Computed values

Within LDA, a sheet of Cu2CrS4 (P-42m) (1 layer) (remark: doubtful: it includes the strain energy of another functional's geometry) is found to have a heat of formation of -0.34 eV/atom.
Within PBEsol, Ta5V2C7 (R-3m) is found to have a heat of formation of -0.61 eV/atom.
Within PBEsol, MgLa2FeSeS5 (P1) is found to have a heat of formation of -1.38 eV/atom.
Within PET-MAD-S 1.6+D3(BJ) (machine-learned potential), CdHg2SSe2 (Cmc21) is found to have a heat of formation of -0.43 eV/atom.
Within LDA, Sc3Hf (Pmmn) (remark: doubtful: it includes the strain energy of another functional's geometry) is found to have a heat of formation of 0.06 eV/atom.
Within PBEsol, Fe3CoPt2Ni6 (Pm) is found to have a heat of formation of -0.09 eV/atom.
Within PET-MAD-S 1.6 (machine-learned potential), AgAu7Sn8Sb8 (P1) is found to have a heat of formation of -0.07 eV/atom.
orthorhombic SrNbO3 was studied in LDA (remark: doubtful: it includes the strain energy of another functional's geometry), where its heat of formation equals -3.24 eV/atom.
Within PET-OMAD-S (machine-learned potential), TaNbMo2S7Se (Cm) (remark: doubtful: it includes the strain energy of another functional's geometry) is found to have a heat of formation of -1.03 eV/atom.
Within LDA, CaAg2Sn (Pmmn) (remark: doubtful: it includes the strain energy of another functional's geometry) is found to have a heat of formation of -0.39 eV/atom.
In experiments on U3Si (I4/mcm), the formation enthalpy is -105 kJ/mol, or -0.271 eV per atom (at 298 K, by calorimetry). Within PET-OMat-S (machine-learned potential), tetragonal triuranium silicide is found to have a heat of formation of -0.26 eV/atom.
Within r²SCAN, CrAu8Ag2 (P-1) (remark: not the ground state; doubtful: it includes the strain energy of another functional's geometry) is found to have a heat of formation of -0.05 eV/atom.
Within vdW-DF-cx, MgIr2Sn2 (P-3m1) (remark: doubtful: it includes the strain energy of another functional's geometry) is found to have a heat of formation of -0.33 eV/atom.
SrAlGaS4 (I222) was studied in LDA, where its heat of formation equals -1.42 eV/atom.
Within HSE06, VHf2NbC4 (C2/m) (remark: doubtful: it includes the strain energy of another functional's geometry) is found to have a heat of formation of -0.78 eV/atom.
Within SCAN+rVV10, AgCd2AlSe4 (I-42m) (remark: doubtful: it includes the strain energy of another functional's geometry) is found to have a heat of formation of -0.67 eV/atom.